DFT results

## 36H-carborundum in P3m1, +4.5% uniaxial strain parallel to [0001]
r2SCAN+D4 results
electron effective mass m*: 0.57 mₑ
observed: unstrained SiC (alpha, wurtzite, P63mc): electron mass 0.6 m_e (300 K)

## triclinic C12H36Cl12O6S6Tc3 in P-1
r2SCAN results
net magnetic moment μ: 0.1 μB per atom

## cubic lithium barium ruthenium oxide LiBa2RuO6 in Fm-3m
HSE06 results
average DOS within approximately ±0.2 eV of the Fermi level: 0.472 states/eV per atom

## triclinic In4TeSeS2 in P1
r2SCAN+D3(BJ) results
formation enthalpy: -0.6 eV atom⁻¹

## tetragonal MgZrAu intermetallic in P4/nmm
r2SCAN results
average DOS within approximately ±0.2 eV of the Fermi level: 0.328 states/eV per atom
VRH shear modulus G: 41.28 GPa
modulus of elasticity (Hill average): 104.8 GPa
elastic stiffness coefficient c11: 129.5 GPa
elastic stiffness coefficient c12: 65.93 GPa
elastic stiffness coefficient c13: 60.42 GPa

## orthorhombic AgCo5Al6 intermetallic in Cmmm
BEEF-vdW results
computed band gap: 0.0 eV

## orthorhombic Y6Rh2Al5ZnGe4 in Amm2
PBEsol results
volume: 19 Å^3/atom

## C40 titanium disilicide
WC results
volume: 14 Å^3/atom
observed: TiSi2 (Fddd): volume 14.14 Å³/atom (diffraction)

## monoclinic C13H10N4S5 in C2
r2SCAN+D3(BJ) results
average distance from the S site to its first coordination shell: 1.654 Å

## monoclinic lead hydride PbH4 in C2/c, at a pressure of 2 GPa
rev-vdW-DF2 results
volume: 13 Å^3/atom

## rhombohedral Y7LuC3N in R3m, at a pressure of 4.5 GPa
r2SCAN results
ΔV/V: -5.449 %

## triclinic indium aluminum gallium selenide In2AlGaSe4 in P1, (010) in-plane biaxial strain of +1.6%
PBEsol results
maximum distance from Al to its first-shell neighbors: 2.440 Å
strain along the (010) plane normal: -1.473 %